First-principles data

crystal; symmetry; experiment; method; cell volume per atom [Å^3/atom]
NaGaI2; P4/mmm; -; r²SCAN+rVV10; 33.6
C6H8ClCuN2; #15; volume 10.47 Å³/atom (200 K, diffraction); r²SCAN+rVV10; 9.9
AuY2O4; #139; -; DFT-r2SCAN; 13.6
C3H7NO4; #33; volume 9.27 Å³/atom (294 K, diffraction); r²SCAN+rVV10; 8.6
Ga2Ru3Fe; #123; -; DFT-r2SCAN; 13.3
TlRb4SbCl12; #123; -; r²SCAN+rVV10; 28.4
CsYSeS; P63mc; -; r²SCAN+rVV10; 30.2
Bi2Ni2ZrMg; #122; -; DFT-r2SCAN; 20.0
Ag6YGe2; #123; -; DFT-r2SCAN; 18.7
ZnMn2N; #12; -; DFT-r2SCAN; 11.9
ZnAl6; Cmcm; -; DFT-r2SCAN; 16.4
Ru4WV5; #123; -; DFT-r2SCAN; 13.6
AuGaSb; P-1; -; DFT-r2SCAN; 22.7
InAu6Pd5; #65; -; DFT-r2SCAN; 16.6
Fe5Mn5Si6; #38; -; DFT-r2SCAN; 12.0
PtCs5As2; #194; -; r²SCAN+rVV10; 40.5
Ni2LaCaAs2; #164; -; DFT-r2SCAN; 19.9
C6H8N2; #14; volume 9.10 Å³/atom (5 K, diffraction); r²SCAN+rVV10; 8.7
Ru5TaZr2Si2; #127; -; DFT-r2SCAN; 15.4
CdKI2Br; #11; -; r²SCAN+rVV10; 36.7
NpCs2F7; #15; -; r²SCAN+U; 18.6
Ga4Ca2Ba; #71; -; DFT-r2SCAN; 27.7
Cu4BaSe4; #87; -; DFT-r2SCAN; 21.7
Y3Ru4Ga4; I-43m; -; DFT-r2SCAN; 19.5